Formula  Space group  System  Functional  Remark  Result  expt.
Au2CuGe3  P-3m1, no. 164  -  SevenNet-l3i5 (machine-learned potential)  -  K0 84 GPa  -
CoAl3  Pm-3m, no. 221  +1.5% uniaxial deformation along [111]  DFT (PBE)  -  calculated band gap Eg 0.0 eV  -
Ni2InSb  P21, no. 4  at 9 gigapascals  DFT (PBEsol)  -  density of states N(E) averaged over approximately EF ± 0.2 eV 0.419 states/eV per atom  -
empressite (AgTe)  -  (001) plane strained biaxially by -3.6%, remaining dimensions unchanged  DFT (PBE)  -  mean NN distance 2.797 Å; shortest Te–X distance (X in the first shell) 2.782 Å; longest Te bond length in the first coordination shell 3.238 Å  -
BN (boron nitride)  Fmm2, no. 42  (010) in-plane biaxial strain of +4.5%  DFT-LDA  -  mean atomic volume 10 Å³ per atom  unstrained BN (F-43m): volume 5.91 Å³/atom (diffraction)
TlYS2  R-3m, no. 166  -  MACE-MPA-0 (machine-learned potential)  -  mean atomic volume 27 Å³ per atom  -
cobalt pentlandite (Co9S8)  -  -  DFT-LDA  -  density of states N(E) averaged over approximately EF ± 0.4 eV 0.411 states/eV per atom  -
Mo4SeTe7  P3m1  -  LDA (VWN)  -  calculated smallest direct gap 0.653 eV  -
TaNb2W4Al  P4/mmm, no. 123  (110) in-plane biaxial strain of +2.4%  SCAN  -  density of states N(E) averaged over approximately EF ± 0.2 eV 0.873 states/eV per atom  -
Sn4SSeTe2  Pm, no. 6  constrained to the Ge4SSeTe2 lattice  rVV10  -  calculated band gap Eg 0.0 eV  -
ZnCdHfGeO6  R3, no. 146  (0001) in-plane biaxial strain of +1.5%  HSE06 hybrid DFT  -  calculated smallest direct gap 3.871 eV  -
WReSe4  P-6m2, no. 187  -  PBE+D3(BJ)  -  cell length a 3.261 Å; c lattice constant 12.69 Å; density ρ 9.747 g/cm3; mean NN distance 2.528 Å  -
Mg2Zn3SeTe4  R3m  -  HSE03  -  calculated band gap Eg 1.3 eV  -
rock salt barium sulphide  Fm-3m, no. 225  at 3 gigapascals  r2SCAN meta-GGA  -  cell length a 6.297 Å; density ρ 4.506 g/cm3; mean NN distance 3.149 Å; shortest Ba–X distance (X in the first shell) 3.149 Å; longest Ba bond length in the first coordination shell 3.149 Å; ΔV/V -5.702 %  BaS (cubic, Fm-3m) at ambient pressure: density 4.3 g/cm³ (293 K); BaS (face-centered cubic, Fm-3m) at ambient pressure: a = 6.37 Å
Al4AsSb3  I-42m  -1.2% biaxial strain in the (001) plane  PBE+D3(BJ)  doubtful  me* 0.33 mₑ  -
MgZn3O4  P3m1, no. 156  (0001) plane strained biaxially by +3%, remaining dimensions unchanged  rigid-ion Morse (force field)  -  strain energy 20.15 meV atom⁻¹; mean biaxial stress (tension positive) 8.520 GPa  -
HfZr2O6  C2, no. 5  +2.4% uniaxial deformation along [100]  GLLB-SC  -  calculated band gap Eg 8.5 eV  -
Ga4AsBi3  Amm2, no. 38  -  DFT (PBE)  -  density ρ 6.571 g/cm3; mean NN distance 2.650 Å; cell length a 4.435 Å; length of lattice vector b 8.881 Å; c lattice constant 12.58 Å; average distance from the Bi site to its 4 nearest neighbors 2.767 Å  -
Ga7As3Sb4  Cm, no. 8  -  r2SCAN meta-GGA  -  E_form -0.3 eV/atom  -
ScNbSi2  Amm2, no. 38  constrained to the ScNbGe2 lattice  rSCAN  -  density of states N(E) averaged over approximately EF ± 0.2 eV 0.568 states/eV per atom; average vF 3.868 10⁵ m/s  -
Ta2Nb2V2C5N  Pm, no. 6  -  DFT (PBEsol)  -  shortest Nb–X distance (X in the first shell) 2.142 Å; longest Nb bond length in the first coordination shell 2.173 Å  -
Ge11Si  P3m1, no. 156  -  GFN1-xTB (tight binding)  -  K0 69 GPa  -
In4SbAs3  P3m1, no. 156  (0001) in-plane biaxial strain of -0.8%  GFN1-xTB (tight binding)  -  strain energy 0.906 meV atom⁻¹; mean biaxial stress (tension positive) -0.623 GPa  -
W2MoS6  P3m1  +3% biaxial strain in the (0001) plane, other dimensions held  rVV10  without LO-TO splitting  ω_max(Γ) 427 cm⁻¹  -
YAlN2  P4/mmm, no. 123  -  DFT (PBEsol)  -  directionally averaged hole effective mass (harmonic mean) 0.221 mₑ; arithmetic mean of the Voigt and Reuss shear moduli 139.6 GPa; Hill-averaged Young's modulus 335.2 GPa; elastic constant C11 376.7 GPa; elastic constant C12 76.61 GPa  -
NbW2Mo2  Fmmm, no. 69  -  DFT (PBEsol)  -  cell length a 3.161 Å; length of lattice vector b 4.475 Å; c lattice constant 22.43 Å; density ρ 13.65 g/cm3; mean NN distance 2.713 Å; shortest Nb–X distance (X in the first shell) 2.740 Å  -
bcc elemental iron  Im-3m, no. 229  -  DFT-LDA  -  net magnetization 2.2 μB/atom  saturation moment per atom 2.22 μB (bulk)
Au3Cu5Sn8  Pm  -  WC  -  density of states N(E) averaged over approximately EF ± 0.4 eV 0.322 states/eV per atom  -
TaNbAsP  Imm2  -  DFT (PBE)  -  density of states N(E) averaged over approximately EF ± 0.2 eV 0.173 states/eV per atom  -
MgCd3Zn4O8  Pm, no. 6  +1.5% uniaxial deformation along [001]  DFT (PBEsol)  -  cell length a 5.788 Å; length of lattice vector b 3.330 Å; c lattice constant 11.15 Å; density ρ 5.801 g/cm3; mean NN distance 2.018 Å; shortest O–X distance (X in the first shell) 1.947 Å  -
KAgV2O6  C2/c, no. 15  -  PBE+U  -  cell length a 10.93 Å; length of lattice vector b 10.30 Å; c lattice constant 5.948 Å; conventional unit-cell parameter β 105.5 °  -
Li4BiNi3O8  R-3m, no. 166  -  PBE+U  -  cell length a 6.064 Å; c lattice constant 14.80 Å  -